Computed values

tetragonal ordered In0.5Al0.5P in P-4m2, ε_biax = -0.5% in the (001) plane | DFT (PBEsol) | volume 22.7 Å³/atom
cubic aluminum antimonide in F-43m | DFT (PBE) | volume 30.1 Å³/atom; vs observed: volume = 28.86 Å³/atom (diffraction)
tetragonal ThSbSe in P4/nmm | DFT (PBEsol) | elastic constant C33 155.1 GPa | elastic constant C44 38.26 GPa | Poisson's ratio (Hill average) 0.301 | longitudinal speed of sound in a polycrystal 3.902 km/s | transverse speed of sound in a polycrystal 2.082 km/s | elastic Debye temperature 234.4 K
rhombohedral NbZrCN in R3m, uniaxial strain ε = +3% along [11-20] | DFT (PBEsol) | volume 11.6 Å³/atom
rhombohedral ZnGeSb2 in R3m | DFT (PBEsol) | density of states within about 0.2 eV of the Fermi level 0.227 states/eV per atom | mean Fermi velocity 4.993 10⁵ m/s
rhombohedral Al2Sc2YN5 in R-3m | DFT (PBEsol) (remark: without LO-TO splitting) | highest zone-center phonon frequency 701 cm-1
orthorhombic zinc tin nitride in Pmc21 | DFT (PBEsol) | energy relative to the Pna21 order 0.400 meV/atom
monoclinic Cd2Pb2SSe3 in Pm | LDA (VWN) | calculated band gap 0.40 eV
Al2O3 in R-3 | AM05 | volume 9.0 Å³/atom; vs observed: Al2O3 (R-3c): volume = 8.47 Å³/atom (300 K, diffraction)
K3RbF4 in Cmmm | DFT-LDA (remark: doubtful) | hole mass (harmonic mean over directions) 2.669 m_e
tetragonal ordered Sn0.1Si0.4Ge0.5 in I-4, uniaxial strain ε = +1.6% along [001] | AM05+SOC | calculated band gap 0.36 eV
zinc blende ZnS in F-43m | Stillinger-Weber (force field) | energy relative to the P63mc (form 1) structure 0.00 meV/atom
triclinic InGaSiGeO7 in P1 | DFT (PBE) | formation energy -1.93 eV/atom
ZrSeTe in P-6m2 | MS2 | density of states within about 0.2 eV of the Fermi level 0.352 states/eV per atom
orthorhombic Al6Cu5Ir in Pmmm | DFT (PBE) | formation energy -0.32 eV/atom
Hf3NbO8 in Amm2, -2% uniaxial strain along [010] | DFT (PBEsol) | volume 10.6 Å³/atom